First-principles data

Calculations on Zr2TiCrN4 (P2/m) with HSEsol yield a magnetic moment of 0.0 μB/atom.
Calculations on K2Se (P63/mmc) (at 0.5 GPa) with HSE06@PBE yield a theoretical E_g (direct) of 2.543 eV.
Calculations on ScSb3SeTe5 (Pm) with vdW-DF-C09 yield a harmonic mean of the directional hole effective masses of 0.134 m_0.
With PBEsol, we obtain for Be2Zn3S4Se (R3m) (ε_[11-20] = +1.6%, uniaxial) a harmonic mean of the directional hole effective masses of 0.490 m_0, an elastic strain energy of 1.395 meV/atom and a tension-positive uniaxial stress of 1.652 GPa.
With PBE, we obtain for rocksalt PbSe ((001) plane strained biaxially by -1.6%) a harmonic mean of the directional hole effective masses of 0.114 m_0, an elastic strain energy of 6.548 meV/atom and an avg. in-plane stress (+ = tension) of -2.242 GPa. When unstrained PbSe (halite, Fm-3m) is measured, the hole mass is 0.34 m_e.
With HSE06@PBE, we obtain for Li2PbMgP2O8 (P-3) (-1.6% uniaxial strain along [11-20]) a theoretical E_g (direct) of 6.451 eV.
With PBEsol, we obtain for In3GaP3As (R3m) a unit-cell parameter a of 4.115 Å, a lattice parameter c of 40.47 Å, a density of 4.885 g/cc, a mean distance to the closest neighbouring atom of 2.488 Å, a shortest P–neighbor distance in the first coordination shell of 2.356 Å and a distance from P to its farthest first-shell neighbor of 2.547 Å.
Calculations on rocksalt LaSb with PBE (remark: doubtful) yield an electronic density of states near the Fermi level (within about 0.2 eV) of 0.137 states/eV per atom.
With WC, we obtain for Pb2ZrTiO6 (Pmm2) (-0.8% biaxial strain in the (001) plane) (remark: doubtful) a harmonic mean of the directional hole effective masses of 0.499 m_0.
With PBEsol, we obtain for cubic perovskite BaTiO3 ((001) plane strained biaxially by +0.8%) a theoretical E_g (direct) of 1.849 eV. Experimentally, unstrained BaTiO3 (Pm-3m) has a band gap of 3.41 eV (thermal gap from high-temperature equilibrium conductivity (above 600 C), conductivity minimum vs PO2).
Calculations on cubic perovskite LaAlO3 (ε_[110] = +3%, uniaxial) with PBE yield a theoretical energy gap of 3.2 eV. As measured, unstrained LaAlO3 (R-3c) has a band gap of 5.6 eV (single crystal, optical measurement).
With PBEsol, we obtain for SbSe3 (P4/mmm) a unit-cell parameter a of 2.888 Å, a lattice parameter c of 11.31 Å, a density of 6.316 g/cc, a mean distance to the closest neighbouring atom of 2.811 Å, a shortest Se–neighbor distance in the first coordination shell of 2.794 Å and a distance from Se to its farthest first-shell neighbor of 2.888 Å.
Calculations on Ga5InN6 (C2/m) with PET-OMat-S (machine-learned potential) yield a heat of formation of 0.0 eV per atom.
Calculations on Pb2MoO5 (C2/m) (+1% uniaxial strain along [010]) with r2SCAN yield a unit-cell parameter a of 14.19 Å, a cell length b of 5.879 Å, a lattice parameter c of 7.350 Å, a density of 6.979 g/cc, a mean distance to the closest neighbouring atom of 1.977 Å and a shortest O–neighbor distance in the first coordination shell of 1.767 Å. When Pb2MoO5 (C2/m) is measured, a = 14.222, b = 5.785, c = 7.326 Å (single crystal, single-crystal X-ray diffraction, on the paper's own axes). When unstrained Pb2MoO5 (C2/m) is measured, the density is 7.1 g/cm³ (single crystal).
Calculations on AgCl (P63mc) with PBEsol yield a density of 4.667 g/cc, a mean distance to the closest neighbouring atom of 2.544 Å, a unit-cell parameter a of 4.201 Å, a lattice parameter c of 6.673 Å and an average distance from the Ag site to its 4 nearest neighbors of 2.550 Å. Experiment gives AgCl (face centered cubic, Fm-3m) a density of 5.56 g/cm³.
Calculations on Pb3SnI8 (P3m1) with rev-vdW-DF2 yield a heat of formation of -0.9 eV per atom.
Calculations on Ag3Cu3Sn2 (Pmm2) ((001) plane strained biaxially by +2%) with PET-OMAD-S (machine-learned potential) yield an elastic strain energy of 3.426 meV/atom and an avg. in-plane stress (+ = tension) of 1.972 GPa.
Calculations on PdNi2ZnSb4 (P2/m) ((100) plane strained biaxially by +3%) with PBE yield a distance from Zn to its farthest first-shell neighbor of 2.937 Å and a strain along the (100) plane normal of -2.174 %.
Calculations on Ni3Cu3Sn2 (R-3m) (pressure: 15 GPa) with r2SCAN yield an electronic density of states near the Fermi level (within about 0.2 eV) of 0.403 states/eV per atom.
With MACE-MPA-0 (machine-learned potential), we obtain for LiNbO3 (P4mm) a cell volume per atom of 13 Å^3/atom. Measurements on LiNbO3 (R3c) find a volume of 10.63 Å³/atom (293 K, diffraction).
Calculations on θ-Al2O3 (C2/m) (-2% biaxial strain in the (001) plane) with PBE+D3 yield an average electron effective mass of 0.39 m_0.
Calculations on Cu4In3ScO8 (P2/m) with PBEsol yield a cell volume per atom of 13 Å^3/atom.
With MACE-MPA-0 (machine-learned potential), we obtain for ZrP2 (Pnma) a cell volume per atom of 16 Å^3/atom. Measurements on it find a volume of 16.69 Å³/atom (diffraction).
With PBE, we obtain for a two-dimensional (2D) nanosheet of Bi4Sb2S9 an electron affinity (EA) of 5.6 eV.
Calculations on a two-dimensional (2D) nanosheet of CdSiSeTe2 with PBE yield a unit-cell parameter a of 3.837 Å, a mean distance to the closest neighbouring atom of 2.781 Å, a thickness between the outermost atoms of 6.866 Å, a shortest Cd–neighbor distance in the first coordination shell of 2.918 Å and a distance from Cd to its farthest first-shell neighbor of 2.924 Å.
With PBEsol, we obtain for MgNiTi2O6 (R3) ((0001) plane strained biaxially by +1%) a unit-cell parameter a of 5.070 Å, a lattice parameter c of 13.64 Å, a density of 4.508 g/cc, a mean distance to the closest neighbouring atom of 1.908 Å, a shortest Ti–neighbor distance in the first coordination shell of 1.872 Å and a distance from Ti to its farthest first-shell neighbor of 2.103 Å.
With PET-OMAD-S (machine-learned potential), we obtain for In2GaS3 (P-3m1) (remark: without LO-TO splitting) a maximum zone-center phonon frequency (no LO-TO splitting) of 190 1/cm.
Calculations on Li2ClF (P4/mmm) with PBE yield a theoretical E_g (direct) of 6.619 eV.
Calculations on TaMoCuAl5 (P4/mmm) (-2% biaxial strain in the (001) plane) with r2SCAN yield a strain along the (001) plane normal of 0.938 %.
With PBEsol, we obtain for InGa2P3 (Imm2) ((001) plane strained biaxially by -2%) an elastic strain energy of 7.014 meV/atom and an avg. in-plane stress (+ = tension) of -2.574 GPa.
Calculations on gamma′-Ni4N with SCAN yield a magnetic moment of 0.4 μB/atom.
With PBEsol, we obtain for willemite-II Si3N4 a static relative permittivity of 10. In the lab, Si3N4 (amorphous) shows a static permittivity of 7.5.